- TaGe [R-3m]: rev-vdW-DF2 density 10.80 g cm⁻³, mean nearest-neighbor separation 2.708 angstrom, cell parameter a 2.853 angstrom, length of lattice vector c 33.18 angstrom, mean first-shell distance ⟨R⟩ for the Ta site 2.708 angstrom
- PbSiC2 [R3m]: PBE density 7.490 g cm⁻³, mean nearest-neighbor separation 1.983 angstrom, cell parameter a 3.419 angstrom, length of lattice vector c 17.04 angstrom, average of the 4 shortest interatomic distances from the Pb site 2.230 angstrom
- cubic BaSnO3 [Pm-3m]: r2SCAN density 7.160 g cm⁻³, mean nearest-neighbor separation 2.237 angstrom, cell parameter a 4.131 angstrom, average of the 12 shortest interatomic distances from the Ba site 2.921 angstrom; vs experiment: density = 7.24 g/cm³, a = 4.115 Å (cubic perovskite)
- HfSiCSn [Pmm2]: PBE density 7.548 g cm⁻³, mean nearest-neighbor separation 2.183 angstrom, cell parameter a 3.061 angstrom, b 3.253 angstrom, length of lattice vector c 7.453 angstrom, average of the 2 shortest interatomic distances from the Hf site 2.813 angstrom
- CdMgCl4 (cadmium magnesium chloride) [I-4]: PBEsol density 2.644 g cm⁻³, mean nearest-neighbor separation 2.368 angstrom, cell parameter a 5.636 angstrom, length of lattice vector c 11.01 angstrom, average of the 4 shortest interatomic distances from the Mg site 2.349 angstrom
- Li$_6$MgCl$_8$ [Fm$\bar{3}$m], (110) biaxial strain, ε = -1.5%: LDA density 2.378 g cm⁻³, mean nearest-neighbor separation 2.451 angstrom, minimum first-shell distance around Mg 2.439 angstrom, longest Mg–neighbour distance in the first coordination sphere 2.447 angstrom, (110) out-of-plane strain 0.963 %
- Ag6AlBi [Pmm2]: PBE density 9.515 g cm⁻³, mean nearest-neighbor separation 2.891 angstrom, cell parameter a 4.725 angstrom, b 6.457 angstrom, length of lattice vector c 5.051 angstrom, average of the 12 shortest interatomic distances from the Al site 2.949 angstrom
- In$_2$Pb [Fd$\bar{3}$m]: PBE density 8.250 g cm⁻³, mean nearest-neighbor separation 3.325 angstrom, cell parameter a 8.893 angstrom, average of the 6 shortest interatomic distances from the In site 3.144 angstrom
- SnPb2CGe2 [I-4m2]: PBEsol density 7.365 g cm⁻³, mean nearest-neighbor separation 2.507 angstrom, cell parameter a 4.154 angstrom, length of lattice vector c 18.04 angstrom, average of the 2 shortest interatomic distances from the Pb site 2.402 angstrom
- double perovskite Ba$_2$ScNbO$_6$ [Fm$\bar{3}$m]: PBEsol density 6.100 g cm⁻³, mean nearest-neighbor separation 2.188 angstrom, cell parameter a 8.211 angstrom, average of the 6 shortest interatomic distances from the Sc site 2.110 angstrom; vs experiment: a = 8.234 Å (X-ray powder diffraction)
- BSb [P6$_3$/mmc]: rev-vdW-DF2 density 4.785 g cm⁻³, mean nearest-neighbor separation 2.157 angstrom, cell parameter a 3.737 angstrom, length of lattice vector c 7.610 angstrom, average of the 3 shortest interatomic distances from the Sb site 2.157 angstrom
- La$_2$GeSiO$_7$ [Cm]: PBE density 4.739 g cm⁻³, mean nearest-neighbor separation 1.826 angstrom, cell parameter a 7.381 angstrom, b 9.642 angstrom, length of lattice vector c 4.928 angstrom, β angle of the conventional unit cell 101.4 °
- ScBN$_2$ [P$\bar{6}$m2]: rev-vdW-DF2 density 2.459 g cm⁻³, mean nearest-neighbor separation 1.831 angstrom, cell parameter a 3.171 angstrom, length of lattice vector c 6.497 angstrom, average of the 3 shortest interatomic distances from the Sc site 1.831 angstrom
- CrBr2 [C2/m]: PBE+D3(BJ) (remark: not the ground state) density 4.499 g cm⁻³, mean nearest-neighbor separation 2.528 angstrom, cell parameter a 7.047 angstrom, b 3.621 angstrom, length of lattice vector c 6.149 angstrom, β angle of the conventional unit cell 94.77 °; vs experiment: density = 4.36 g/cm³ (monoclinic), a = 7.114, b = 3.649, c = 6.217 Å (on the paper's own axes)
- VS$_2$ [Pnnm]: PBEsol density 4.105 g cm⁻³, mean nearest-neighbor separation 2.312 angstrom, cell parameter a 5.069 angstrom, b 5.854 angstrom, length of lattice vector c 3.137 angstrom, shortest interatomic distance involving V 2.312 angstrom
- α-Ti [P6$_3$/mmc]: PBEsol density 4.778 g cm⁻³, mean nearest-neighbor separation 2.836 angstrom, cell parameter a 2.896 angstrom, length of lattice vector c 4.582 angstrom, average of the 12 shortest interatomic distances from the Ti site 2.866 angstrom; vs experiment: density = 4.54 g/cm³ (α (hcp), 293 K), a = 2.95, c = 4.684 Å (hcp, 298 K, average of several determinations)
- Ta$_5$MoN$_6$ [Pmm2]: r2SCAN density 14.02 g cm⁻³, mean nearest-neighbor separation 2.214 angstrom, cell parameter a 2.938 angstrom, b 8.622 angstrom, length of lattice vector c 5.071 angstrom, average of the 6 shortest interatomic distances from the Mo site 2.218 angstrom
- Ta$_2$O$_5$ [C2/m], initial structure: C2: PBEsol density 5.848 g cm⁻³, mean nearest-neighbor separation 1.878 angstrom, cell parameter a 8.559 angstrom, b 6.726 angstrom, length of lattice vector c 5.795 angstrom, β angle of the conventional unit cell 131.2 °; vs experiment: Ta2O5 (phase not stated): density = 8.2 g/cm³ (printed as specific gravity)
- CdHgSSe [P3m1]: PBEsol density 6.550 g cm⁻³, mean nearest-neighbor separation 2.563 angstrom, cell parameter a 4.238 angstrom, length of lattice vector c 6.912 angstrom, average of the 4 shortest interatomic distances from the Hg site 2.593 angstrom
- Pt$_2$ReGa [Fm$\bar{3}$m]: PBEsol density 17.85 g cm⁻³, mean nearest-neighbor separation 2.693 angstrom, cell parameter a 6.218 angstrom, average of the 8 shortest interatomic distances from the Re site 2.693 angstrom
- Al$_4$B$_3$P$_7$ [Cm]: PBE density 2.563 g cm⁻³, mean nearest-neighbor separation 2.115 angstrom, cell parameter a 15.92 angstrom, b 3.553 angstrom, length of lattice vector c 8.857 angstrom, β angle of the conventional unit cell 112.5 °
- Ca$_3$Ag$_3$AsP$_2$ [P$\bar{6}$2m], ordered P$\bar{6}$2m structure with 44% unlike-atom pairs: r2SCAN density 5.251 g cm⁻³, mean nearest-neighbor separation 2.784 angstrom, cell parameter a 7.097 angstrom, length of lattice vector c 8.419 angstrom
- LaPbAlNbO6 [F-43m]: r2SCAN density 7.721 g cm⁻³, mean nearest-neighbor separation 2.088 angstrom, cell parameter a 7.849 angstrom, average of the 6 shortest interatomic distances from the Nb site 2.024 angstrom
- SnGe [P6$_3$mc]: PBE density 5.309 g cm⁻³, mean nearest-neighbor separation 2.685 angstrom, cell parameter a 4.380 angstrom, length of lattice vector c 7.203 angstrom, average of the 4 shortest interatomic distances from the Sn site 2.689 angstrom
- Pb5HgS6 [P-6m2]: PBEsol density 6.540 g cm⁻³, mean nearest-neighbor separation 2.771 angstrom, cell parameter a 4.920 angstrom, length of lattice vector c 17.31 angstrom, average of the 4 shortest interatomic distances from the Pb site 2.846 angstrom
- BaSc$_2$SnO$_6$ [P4/mmm]: PBEsol density 5.442 g cm⁻³, mean nearest-neighbor separation 2.180 angstrom, cell parameter a 4.080 angstrom, length of lattice vector c 8.101 angstrom, average of the 6 shortest interatomic distances from the Sc site 2.041 angstrom
- ReSeTe [P$\bar{6}$m2]: PBE+D3(BJ) density 10.03 g cm⁻³, mean nearest-neighbor separation 2.612 angstrom, cell parameter a 3.405 angstrom, length of lattice vector c 12.95 angstrom, average of the 6 shortest interatomic distances from the Re site 2.612 angstrom
- α-TeO$_2$: PBEsol density 6.127 g cm⁻³, cell parameter a 4.820 angstrom, length of lattice vector c 7.446 angstrom; vs experiment: density = 6 g/cm³ (paratellurite, 293 K), a = 4.81, c = 7.613 Å (paratellurite, tetragonal)
- ZrAl3-type Pd$_3$Mg: r2SCAN density 9.391 g cm⁻³, mean nearest-neighbor separation 2.771 angstrom, cell parameter a 3.926 angstrom, length of lattice vector c 15.76 angstrom, average of the 12 shortest interatomic distances from the Mg site 2.780 angstrom; vs experiment: a = 3.923, c = 15.653 Å (powder X-ray diffraction)
- anti-NiAs-type NbN, starting from the NiAs-type structure: PBEsol density 8.363 g cm⁻³, mean nearest-neighbor separation 2.219 angstrom, cell parameter a 2.904 angstrom, length of lattice vector c 5.813 angstrom, shortest interatomic distance involving Nb 2.219 angstrom; vs experiment: a = 2.968, c = 5.535 Å (δ (NbN II), hexagonal, X-ray powder diffraction); NbN (hexagonal): density = 8.43 g/cm³
- LuTaO4 [P-4m2]: PBE density 10.39 g cm⁻³, mean nearest-neighbor separation 2.062 angstrom, cell parameter a 3.550 angstrom, length of lattice vector c 5.324 angstrom, average of the 4 shortest interatomic distances from the Lu site 2.121 angstrom; vs experiment: LuTaO4 (phase not stated): density = 9.75 g/cm³
- Au$_2$Ag$_3$Zn$_3$ [P4mm]: PBEsol density 12.10 g cm⁻³, mean nearest-neighbor separation 2.729 angstrom, cell parameter a 4.002 angstrom, length of lattice vector c 7.833 angstrom, average of the 12 shortest interatomic distances from the Zn site 2.778 angstrom